the (11-20) Ga3Al2P4Sb surface (R3m, #160) (film thickness 5.9 Å) was studied in HSE06, where its theoretical minimum direct band gap equals 0.746 eV.
When LaLuO3 (Pnma) is measured, the optical gap is 5.6 eV (at an unstated temperature, on a single crystal). A neutral O vacancy defect (4-fold site) in lanthanum lutetium oxide (LaLuO3) (P6_3/mmc, #194) (30 atoms/cell) was studied in HSE06, where its theoretical widest DOS gap near the Fermi level EF equals 3.608 eV and its theoretical electronic gap between occupied and empty levels equals 0.873 eV.
Within PBEsol, a neutral Pd vacancy defect (10-fold site) in Ca3Pd4Bi2 (C2/m, #12) (pure-element reservoirs, 36-atom supercell) is found to have a formation energy E_f of 0.4 eV.
the (001) La2Ni3Si2 surface (C2/m, #12) (film thickness 17.8 Å) was studied in HSE06, where its theoretical bandgap energy equals 0.0 eV.
double perovskite Sr2CeIrO6 was studied in PBEsol, where its closest atom–atom distance equals 1.988 angstrom.
Within AM05, the (10-10) surface of Rh2Ga2Ge (P-3m1) (7.2 Å film) (remark: doubtful) is found to have a DOS within ~0.2 eV of EF of 0.494 states/eV per atom.
Fe2Sc4Si3Ge (Cm, #8) was studied in HSE06, where its DOS within ~0.4 eV of EF equals 0.315 states/eV per atom.
ordered Sn0.125Si0.875C (C2, #5) was studied in r²SCAN, where its unit-cell edge length a equals 9.908 angstrom, its cell parameter along the b axis equals 4.442 angstrom and its cell length c equals 8.883 angstrom.
Within r²SCAN-L, a neutral Au vacancy defect in Sc5Rh2Au (Fmmm, #69) (32 atoms/cell) is found to have a DOS within ~0.4 eV of EF of 0.971 states/eV per atom.
Hf2Ta4NbC7 (I4mm) was studied in PBEsol, where its formation energy equals -0.8 eV per atom.
the (100) Sr3AsBi surface (Pmmn, #59) (film thickness 4.8 Å) was studied in r²SCAN+SOC (remark: doubtful: it includes the strain energy of another functional's geometry), where its surface energy equals 0.6 J/m^2.
Within r²SCAN, Cl substituting for P in wurtzite GaP (P63mc) (1 in 18) is found to have a unit-cell edge length a of 3.874 angstrom, a cell length c of 6.326 angstrom, a mean dopant–neighbour distance over the 4 closest atoms of 2.653 angstrom and a volume change per atom of 1.503 %.
the (101) Fe5AlSi4 surface (P4/mmm, #123) (film thickness 10.8 Å) was studied in PBEsol, where its surface energy equals 3.2 J/m^2.
MgAl2Se4 (I-42m, #121) was studied in HSE06, where its formation energy equals -1.1 eV per atom.
A neutral Li vacancy defect in LiBa2PtO6 (Fm-3m, #225) (40 atoms/cell) was studied in r²SCAN-L, where its DOS within ~0.4 eV of EF equals 0.805 states/eV per atom.
A K substitutional on Sr (8-fold site) in Sr3IrO6 (P2_1/c, #14) (1 out of 12) was studied in MS1 (remark: not the ground state), where its total spin magnetic moment of the cell equals 11 μ_B and its maximum local spin moment equals 1.526 μ_B.